Simulation summary

AM05 gives molybdenum ruthenium silicide (MoRu3Si4) [P-6m2, #187] a density of states within about 0.4 eV of the Fermi level of 0.529 states/eV per atom.

DFT-PBEsol predicts that alpha-Cr(111) surface (8.9 Å slab) has a work function of 4.25 eV. Experimentally, Cr (Im-3m) has a work function of 4.5 eV.

PET-OMat-S (machine-learned potential) gives zirconium titanium vanadium nitride (Zr2Ti2VN5) [Imm2, #44] a volume of 10.6 Å³/atom.

DFT (LDA) gives a two-dimensional crystal of 3R-MoS2 (4-layer slab) (remark: doubtful) an electron affinity of 4.43 eV. In experiments on MoS2 (P63/mmc), the electron affinity is 4 eV.